cubic SrBaGe [F-43m]
functional: r²SCAN
volume: 40.5 Å³/atom

MgHN [Ama2]
functional: r²SCAN
volume: 9.5 Å³/atom
experiment: MgHN (P6/m): volume = 11.87 Å³/atom (300 K, diffraction)